Simulation summary

nickel hexathiohypodiphosphate (#12) by vdW-DF-cx (remark: not the ground state) → calculated band gap 0.00 eV [experiment: optical gap = 1.8 eV (roughly, the onset of absorption above weak d–d peaks, between 10 and 400 K, by spectroscopic ellipsometry, on a single crystal)]
aluminate sodalite Cd4Al6O12S, ε_[111] = -2%, uniaxial by HSE06@PBE → calculated band gap 4.24 eV
sodium chromium oxide (#12), (001) plane strained biaxially by -3% by mBJ → calculated band gap 3.47 eV
Ba2RuTaO6 (#123), (001) plane strained biaxially by +3.6%, remaining dimensions unchanged by PBEsol → calculated band gap 0.00 eV
Nb7Ni6 (R-3m) by r2SCAN → calculated band gap 0.00 eV
HfZrBr4Cl4 (P2), +3% uniaxial strain along [100] by HSE06@PBE → calculated band gap 4.33 eV
ordered Cd0.4Zn0.6S0.6Se0.4 (#160), +3% [0001] uniaxial strain, lateral dimensions fixed by r²SCANh → calculated band gap 2.12 eV
ordered Na0.5Li0.5S (#187) by HSE06@PBE → calculated band gap 2.21 eV